DFT results

- W<sub>3</sub>MoS<sub>5</sub>TeSe<sub>2</sub> [Pm]: GFN1-xTB (tight binding) (remark: doubtful: it relaxed to a cell whose proportions differ from the given one's by over 8%) mean atomic volume 17.9 Å³ per atom
- La<sub>2</sub>Pt<sub>2</sub>BiSb [P-4m2]: PBEsol mean atomic volume 26.4 Å³ per atom
- ordered Hg<sub>0.5</sub>Zn<sub>0.5</sub>Te [R3m]: Stillinger-Weber (force field) mean atomic volume 30.9 Å³ per atom
- In<sub>2</sub>AgAu<sub>5</sub>O<sub>4</sub> [Pm]: r2SCAN mean atomic volume 19.2 Å³ per atom
- Ti<sub>2</sub>NbVSi<sub>8</sub> [C222]: PBEsol mean atomic volume 13.6 Å³ per atom
- In<sub>6</sub>C<sub>3</sub>TeS<sub>2</sub> [Cm]: PBE mean atomic volume 22.9 Å³ per atom
- Cd4Te3Se [P63mc]: PET-OMat-S (machine-learned potential) mean atomic volume 34.7 Å³ per atom
- ordered W<sub>0.5</sub>Mo<sub>0.5</sub>Se<sub>2</sub> [Pmma]: GFN1-xTB (tight binding) (remark: doubtful: it relaxed to a cell whose proportions differ from the given one's by over 8%) mean atomic volume 19.3 Å³ per atom
- B1 lithium bromide: LDA mean atomic volume 18.9 Å³ per atom; vs lab value: volume = 20.81 Å³/atom (diffraction)
- RuCoPtNi [P4mm]: SevenNet-0 (machine-learned potential) mean atomic volume 12.6 Å³ per atom
- H<sub>4</sub>PF [P6<sub>3</sub>mc]: SevenNet-l3i5+D3(BJ) (machine-learned potential) mean atomic volume 19.6 Å³ per atom
- half-Heusler TiPtGe: PBEsol mean atomic volume 17.3 Å³ per atom
- InGa<sub>2</sub>P<sub>2</sub>Sb [I-4m2]: PBEsol mean atomic volume 24.5 Å³ per atom
- ZnSn<sub>2</sub>O<sub>5</sub> [Cmcm]: rigid-ion Morse (force field) mean atomic volume 12.9 Å³ per atom
- MgZnSi<sub>2</sub>N<sub>4</sub> [Pc]: PBEsol mean atomic volume 10.5 Å³ per atom
- In<sub>2</sub>AlGaP<sub>3</sub>As [Amm2]: MACE-MPA-0 (machine-learned potential) mean atomic volume 24.3 Å³ per atom
- Ga5AsSb4 [Cm]: r2SCAN mean atomic volume 27.6 Å³ per atom
- Sc<sub>3</sub>GaAl<sub>2</sub>N<sub>6</sub> [C2/m]: PBEsol mean atomic volume 9.9 Å³ per atom
- normal spinel magnesium indium sulfide: SevenNet-0 (machine-learned potential) mean atomic volume 23.0 Å³ per atom; vs lab value: volume = 21.80 Å³/atom (diffraction)
- oP10-iron tetraboride: PET-OMat-S (machine-learned potential) mean atomic volume 7.2 Å³ per atom; vs lab value: volume = 7.28 Å³/atom (diffraction)
- TiTaC<sub>2</sub> [R-3m]: MACE-MPA-0 (machine-learned potential) mean atomic volume 10.7 Å³ per atom
- ordered GaTe<sub>0.5</sub>S<sub>0.5</sub> [R3m]: rev-vdW-DF2 mean atomic volume 26.2 Å³ per atom
- rhombohedral barium titanate [R3m]: MACE-MPA-0 (machine-learned potential) mean atomic volume 13.5 Å³ per atom; vs lab value: volume = 12.85 Å³/atom (diffraction)
- SnSiGeC [Pmm2]: PBE mean atomic volume 18.5 Å³ per atom